{"compound": "VMo2CrN4", "space_group": "P-6m2", "system": "+5.4% shear deformation between [11-20] and [0001]", "method": "GGA-PBE", "calculated band gap [eV]": 0.0}
{"compound": "ScZrGa2", "space_group": "Pmmm", "system": "(001) in-plane biaxial strain of -2%", "method": "GGA-PBEsol", "calculated band gap [eV]": 0.0}
{"compound": "TiSnS2Se2", "system": "two-dimensional crystal, -0.5% in-plane biaxial strain", "method": "GGA-PBE", "calculated band gap [eV]": 0.0}
{"compound": "TiSn3O8", "space_group": "Immm", "method": "HSE06", "calculated band gap [eV]": 3.4}
{"compound": "1T-SnSSe", "method": "GW (G₀W₀@PBE)", "calculated band gap [eV]": 1.3, "lab value": "SnSSe (alloy, P-3m1): band gap = 1.59 eV (nanostructure, diffuse reflectance)"}
{"compound": "GaB5N4As2", "space_group": "P3m1", "system": "at 2 GPa", "method": "GFN1-xTB (tight binding)", "calculated band gap [eV]": 0.0}
{"compound": "SrAl2TiO6", "space_group": "P4/mmm", "method": "GGA-PBEsol", "calculated band gap [eV]": 0.4}
{"compound": "Sc3AlN4", "space_group": "P4/mmm", "method": "GGA-PBE", "remark": "doubtful: so small a gap may close between the k-points", "calculated band gap [eV]": 0.1}
{"compound": "anatase TiO2", "system": "(100) in-plane biaxial strain of -0.8%", "method": "LDA+U", "calculated band gap [eV]": 2.3, "lab value": "unstrained TiO2 (anatase, I41/amd): band gap = 3.2 eV"}
{"compound": "Mg2CrSO8", "space_group": "Amm2", "method": "HSE03", "calculated band gap [eV]": 3.5}
{"compound": "Ca2AlNbO6", "space_group": "P4/mmm", "method": "HSE06@PBE", "calculated band gap [eV]": 3.1}
{"compound": "Zr2TiMoN4", "space_group": "I-4m2", "system": "(001) in-plane biaxial strain of +1%", "method": "r²SCAN", "calculated band gap [eV]": 0.0}